First-principles data

Experiment gives In2O3 (Ia-3) a highest zone-centre phonon of 636 cm⁻¹ (at 10 K, by Raman spectroscopy, on a single crystal).
Task: estimate the GGA-PBEsol result for Rh2O3(II)-type In₂O₃ (under biaxial strain of +3% in the (010) plane, other dimensions fixed) (remark: without LO-TO splitting).
Answer: top zone-centre optical mode 543 cm-1

Task: estimate the GGA-PBEsol result for Cu₂AlTlSe₄ in I-4, tetragonal (remark: without LO-TO splitting).
Answer: top zone-centre optical mode 332 cm-1

Q: What does PET-MAD-S 1.6 (machine-learned potential) give for TaRu₂Si in P4/mmm, tetragonal (remark: without LO-TO splitting)?
A: The top zone-centre optical mode is 360 cm-1.

Task: estimate the HSEsol result for Rh₂In₂Sn in P-3m1, trigonal (-3% (0001) biaxial strain) (remark: without LO-TO splitting).
Answer: top zone-centre optical mode 236 cm-1

Task: estimate the GGA-PBEsol result for In3AlAs3Sb in R3m (remark: without LO-TO splitting).
Answer: top zone-centre optical mode 309 cm-1

Task: estimate the PBE0 result for Ba2CdTe2F2 in P-4m2 (on the lattice of Ba2ZnTe2F2) (remark: without LO-TO splitting).
Answer: top zone-centre optical mode 267 cm-1

Q: What does HSE give for AgNi₂Co₃ in P4/mmm, tetragonal (remark: without LO-TO splitting)?
A: The top zone-centre optical mode is 276 cm-1.

Task: estimate the BEEF-vdW result for NiAl in P63/mmc (remark: without LO-TO splitting).
Answer: top zone-centre optical mode 303 cm-1

Task: estimate the r²SCAN result for K₂HfF₄BrCl in Cm, monoclinic (remark: without LO-TO splitting).
Answer: top zone-centre optical mode 576 cm-1

Task: estimate the r²SCAN result for HfTiN₂O in I4mm, tetragonal (under biaxial strain of +1.6% in the (110) plane, other dimensions fixed) (remark: without LO-TO splitting).
Answer: top zone-centre optical mode 758 cm-1

Q: What does GGA-PBEsol give for SrPbFeNbO₆ in F-43m, cubic (remark: not the ground state; without LO-TO splitting)?
A: The top zone-centre optical mode is 747 cm-1.

Task: estimate the r²SCAN result for Heusler HfCo₂Ga (-3% [111] uniaxial strain, lateral dimensions fixed) (remark: without LO-TO splitting).
Answer: top zone-centre optical mode 249 cm-1

Task: estimate the GGA-PBEsol result for HgCd3Te4 in I-42m (remark: without LO-TO splitting).
Answer: top zone-centre optical mode 153 cm-1

Task: estimate the r²SCAN result for Rb₂PtSe₂ in Immm, orthorhombic (+3.6% (100) biaxial strain) (remark: without LO-TO splitting).
Answer: top zone-centre optical mode 210 cm-1

Q: What does r²SCAN give for Ag₂In₂TeSe₃ in C2, monoclinic (remark: without LO-TO splitting)?
A: The top zone-centre optical mode is 203 cm-1.

Q: What does r2SCAN+D3(BJ) give for Sb4O2S2TeSe in Cm (+2% uniaxial strain along [010]) (remark: without LO-TO splitting)?
A: The top zone-centre optical mode is 587 cm-1.

Task: estimate the SevenNet-0 (machine-learned potential) result for W₂MoB₂ in P4/mbm, tetragonal (remark: without LO-TO splitting).
Answer: top zone-centre optical mode 584 cm-1

Experiment gives CS2 (Cmce) at ambient pressure a highest zone-centre phonon of 1530 cm⁻¹ (ATR infrared).
Q: What does PET-MAD-S 1.6+D3(BJ) (machine-learned potential) give for CS2 in R-3c (at 8 GPa) (remark: without LO-TO splitting)?
A: The top zone-centre optical mode is 1595 cm-1.

Q: What does r²SCAN give for LaCoP in I41md (+1.6% biaxial strain in the (001) plane, other dimensions held) (remark: without LO-TO splitting)?
A: The top zone-centre optical mode is 296 cm-1.

Task: estimate the r²SCAN result for Pd₂Si in I4/mmm, tetragonal (remark: without LO-TO splitting).
Answer: top zone-centre optical mode 310 cm-1

Task: estimate the BLYP result for Ca₂Rh₂Hg in Immm, orthorhombic (remark: without LO-TO splitting).
Answer: top zone-centre optical mode 205 cm-1

Task: estimate the HSE result for TiIrZnCu in F-43m (remark: without LO-TO splitting).
Answer: top zone-centre optical mode 266 cm-1

Q: What does r²SCAN give for CaGaAlTe₄ in P4/nbm, tetragonal (remark: without LO-TO splitting)?
A: The top zone-centre optical mode is 327 cm-1.

Task: estimate the HSE result for KTlCu₄Nb₂S₈ in Pm, monoclinic (remark: without LO-TO splitting).
Answer: top zone-centre optical mode 456 cm-1

Q: What does r²SCAN give for Zr₂Mo₃Ir in R-3m, rhombohedral (applied [11-20]–[1-100] shear of +1.5%) (remark: without LO-TO splitting)?
A: The top zone-centre optical mode is 297 cm-1.

Q: What does rVV10 give for SbTeS₂ in P1, triclinic (remark: without LO-TO splitting)?
A: The top zone-centre optical mode is 299 cm-1.

Task: estimate the GGA-PBEsol result for Fe₂MnPd in Cmmm, orthorhombic (remark: not the ground state; without LO-TO splitting).
Answer: top zone-centre optical mode 301 cm-1

Q: What does GGA-PBEsol give for RbTlBa₂Br₆ in R3, rhombohedral (remark: without LO-TO splitting)?
A: The top zone-centre optical mode is 131 cm-1.

Measurements on unstrained InSe (P-6m2) find a highest zone-centre phonon of 226 cm⁻¹ (Raman scattering).
Q: What does vdW-DF2 give for ε-InSe (applied [1-100]–[0001] shear of +3.38%) (remark: without LO-TO splitting)?
A: The top zone-centre optical mode is 196 cm-1.

Task: estimate the r²SCAN result for LuZrF₆ in Fm-3m, cubic (remark: without LO-TO splitting).
Answer: top zone-centre optical mode 564 cm-1

Q: What does SevenNet-l3i5 (machine-learned potential) give for Ge₂STe in Cm, monoclinic (remark: doubtful: it relaxed to a cell whose proportions differ from the given one's by over 8%; without LO-TO splitting)?
A: The top zone-centre optical mode is 213 cm-1.

Task: estimate the r²SCAN result for NbW₃Al₄ in Pm, monoclinic (remark: without LO-TO splitting).
Answer: top zone-centre optical mode 358 cm-1